Computed values

compound	symmetry	case	measured	method	remark	result
monoclinic KFeTe₂	C2/c	biaxially strained by +1.5% in the (010) plane	-	PBE+U	-	largest local spin magnetic moment μ_spin 3.518 μB
tetragonal MnFeNi₆	P4/mmm	biaxially strained by -1.2% in the (001) plane	-	MEAM (force field)	-	volume per atom 11.1 A^3/atom
SnPb4SeTe4	R3m	-	-	rev-vdW-DF2	-	volume per atom 33.0 A^3/atom
orthorhombic Cd₆SeTe₅	Cmmm	-	-	HSE06	-	computed energy gap 0.00 eV
hexagonal KLiSO₄	-	-	-	PBEsol+D3	-	computed smallest direct gap 5.605 eV
cubic Ag₃Sn	Pm3̄m	-	-	optB88-vdW	-	bulk modulus B 79 GPa
B1 ZrN	-	biaxially strained by +2% in the (001) plane	-	PET-MAD-S 1.6 (machine-learned potential)	without LO-TO splitting	top zone-centre optical mode 488 cm^-1
monoclinic SrLaMn₃O₇	P2₁	-	-	PBE+U	-	largest local spin magnetic moment μ_spin 3.850 μB
anti-CdCl2-type Cs₂O	-	-	volume = 33.10 Å³/atom (diffraction)	PET-OMat-S (machine-learned potential)	-	volume per atom 36.5 A^3/atom
cubic NaAg₂	Fd3̄m	-	-	PBEsol	without LO-TO splitting	top zone-centre optical mode 221 cm^-1
cubic BaSrHf₂O₆	Fm3̄m	-	-	PBEsol	-	volume per atom 14.1 A^3/atom
IrRuCl₆	-	sheet, uniaxial strain εxx = +2%, x ∥ shortest lattice vector	-	LDA (VWN)	-	density of states within about 0.2 eV of the Fermi energy 0.896 states/eV per atom; spin polarization around the Fermi energy -83.91 %; largest local spin magnetic moment μ_spin 0.581 μB
tetragonal ordered Sc₀.₇₅In₀.₂₅N	I4/mmm	biaxially strained by +1% in the (001) plane	-	PBEsol	-	volume per atom 11.7 A^3/atom
tetragonal Cd₃Cu₃P₄	P4̄2m	-	-	PBEsol	-	density of states within about 0.2 eV of the Fermi energy 0.457 states/eV per atom
trigonal ordered Cd₀.₂₅Zn₀.₇₅Te	P3m1	biaxially strained by +2.4% in the (0001) plane	-	PBE0@PBE	-	computed smallest direct gap 2.446 eV
Li4Sr	P63/mmc	-	-	PET-OMat-S (machine-learned potential)	-	G_Hill 6.30 GPa; Young's modulus (Voigt–Reuss–Hill average) 16.27 GPa; C11 23.10 GPa; C12 8.71 GPa; C13 7.79 GPa; C33 21.61 GPa
monoclinic Sn₅Ge₇	C2	(010) in-plane biaxial strain of +3%, no out-of-plane cell relaxation	-	MACE-MPA-0 (machine-learned potential)	-	E(ε) − E(0) 11.80 meV/atom; average in-plane stress (σxx + σyy)/2 (tensile > 0) 2.307 GPa
WMoO4	-	sheet	-	LAK	-	electron affinity χ 5.47 eV
orthorhombic Hg₂MgSTe₂	Imm2	ε_[100] = +2%, uniaxial	-	LDA	doubtful: the pseudopotential, basis or grid may have caused an error	lowest optical phonon frequency at Γ (imaginary shown as negative) 18.56 cm^-1
cubic ZrO2	Fm-3m	-	volume = 10.99 Å³/atom (diffraction)	r2SCAN	-	volume per atom 11.0 A^3/atom
alpha-Tl	-	biaxially strained by -1% in the (0001) plane	unstrained Tl (P63/mmc): volume = 28.57 Å³/atom (297 K, diffraction)	PBE	doubtful: the k-mesh, or the interpolation on it, may be too coarse	volume per atom 31.1 A^3/atom
trigonal Nb₃ReS₄Se₄	P3m1	-	-	LDA	-	density of states within about 0.4 eV of the Fermi energy 0.675 states/eV per atom
rhombohedral YAlO₃	R32	-	-	PBE	-	computed energy gap 4.18 eV
beta-NaFeO2-type MgSiN₂	-	biaxially strained by -3% in the (100) plane	-	PBE	-	me* 0.36 m0